{"formula": "In2Si2O7", "sg": "C2/m", "case": "neutral Si-on-In antisite, 33-atom cell, from the pure elements", "xc": "MACE-MPA-0+D3(BJ) (machine-learned potential)", "formation energy [eV]": -1.08}
{"formula": "GaSb-I", "case": "(110) surface plane, 13.2 Å film", "xc": "DFT-PBE", "mean distance to the nearest neighbour [Å]": 2.678, "distance between the film's outermost nuclei [Å]": 11.53, "shortest distance between two atoms [Å]": 2.662}
{"formula": "Ga3P2As", "sg": "No. 156", "case": "(11-20) surface plane, 7.8 Å film", "xc": "HSE06@PBE", "electron affinity [eV]": 3.86}
{"formula": "wurtzite CdSe", "sg": "No. 186", "case": "(10-10) surface plane, 14.9 Å film", "xc": "HSE06@PBE", "ionization potential [eV]": 6.20, "measured": "CdSe (P63mc): ionisation energy = 6.65 eV"}
{"formula": "Ga4TeSe2S", "sg": "No. 160", "case": "Cl_S center, 1 in 4", "xc": "PBEsol+D3(BJ)", "remark": "doubtful: the moment doesn't fit the electron count, so bands are partly filled on this k-mesh", "calculated gap between filled and empty levels [eV]": 0.000}
{"formula": "ZnSiO3", "sg": "No. 12", "xc": "DFT-PBE", "formation energy [eV/atom]": -2.06, "measured": "ZnSiO3 (orthorhombic, Pbca): formation enthalpy = -1232 kJ/mol"}
{"formula": "TiNbO4", "sg": "Cmmm", "case": "(100) surface, 13.2 Å film", "xc": "DFT-PBE", "density of states within about 0.2 eV of the Fermi level [states/eV per atom]": 0.465}
{"formula": "Nb3S4", "sg": "No. 176", "case": "Cl_S center (6-fold site), 1 in 16", "xc": "revPBE", "remark": "doubtful", "density of states within about 0.4 eV of the Fermi level [states/eV per atom]": 0.328}
{"formula": "YSc2AlN4", "sg": "No. 47", "xc": "DFT (LDA)", "bulk modulus [GPa]": 217}
{"formula": "ordered WS0.5Se1.5", "sg": "No. 12", "case": "2D slab, 1 layer", "xc": "r2SCAN+D3(BJ)", "remark": "doubtful", "ionization potential [eV]": 5.28}
{"formula": "ordered Ta0.5Nb0.5Cr2", "sg": "No. 186", "xc": "DFT-PBE", "remark": "doubtful: it includes the strain energy of another functional's geometry", "energy of mixing from TaCr2 and NbCr2 in the P63/mmc structure [meV/atom]": 1.217}
{"formula": "1T-SnSe2", "sg": "No. 164", "case": "2D slab, 4 layers", "xc": "PBEsol+D3(BJ)", "electron affinity [eV]": 5.33, "measured": "SnSe2 (P-3m1): electron affinity = 5.18 eV (n-type)"}
{"formula": "ordered Ga0.25Al0.75N", "sg": "No. 156", "case": "neutral V_Al center (site 3 of 3), 32-atom cell", "xc": "DFT (LDA)", "remark": "doubtful", "net spin moment of the cell [μB]": 1.006}
{"formula": "W3MoS4Se4", "sg": "P-6m2", "case": "P substituting for Se (site 1 of 2), 8.33% P", "xc": "PBE+D3(BJ)", "remark": "doubtful", "net spin moment of the cell [μB]": 0.122, "largest spin moment on one atom [μB]": 0.015}
{"formula": "zinc-blende CdTe", "sg": "No. 216", "xc": "HSE06@PBE", "calculated band gap [eV]": 1.29, "measured": "band gap = 1.44 eV"}
{"formula": "CaAg", "sg": "No. 63", "case": "Cu_Ag center, 1 in 12", "xc": "SevenNet-0 (machine-learned potential)", "substitution energy [eV]": 0.48}
{"formula": "rock-salt KF", "xc": "r2SCAN+rVV10", "calculated smallest direct gap [eV]": 6.854, "measured": "band gap = 10.9 eV"}
{"formula": "ZrHfO4", "sg": "I-4m2", "case": "(100) surface, 8.0 Å film", "xc": "DFT-PBE", "electron affinity [eV]": 2.77}
{"formula": "Ta3Ge5Si", "sg": "C2", "xc": "PET-OMat-S (machine-learned potential)", "bulk modulus [GPa]": 155}
{"formula": "PtCu6", "sg": "No. 12", "case": "(100) surface plane, 12.9 Å film", "xc": "DFT-PBE", "density of states within about 0.2 eV of the Fermi level [states/eV per atom]": 0.368}
{"formula": "Cu3TaSeS3", "sg": "No. 160", "xc": "DFT (r2SCAN)", "hole mass (harmonic mean over directions) [m_e]": 0.757, "energy of mixing from Cu3TaS4 and Cu3TaSe4 in the P-43m structure [meV/atom]": -2.563}
{"formula": "VMoGe4", "sg": "No. 11", "case": "(010) surface plane, 5.2 Å film", "xc": "DFT-PBE", "surface energy [J/m2]": 1.57}
{"formula": "SnSi5Ge6", "sg": "No. 156", "case": "B_Si center (site 3 of 5), 1 in 15", "xc": "DFT-PBEsol", "remark": "doubtful: it includes the strain energy of another functional's geometry", "substitution energy [eV]": 0.63}
{"formula": "NaBiSn2O6", "sg": "R3", "xc": "DFT-PBEsol", "formation energy [eV/atom]": -1.64}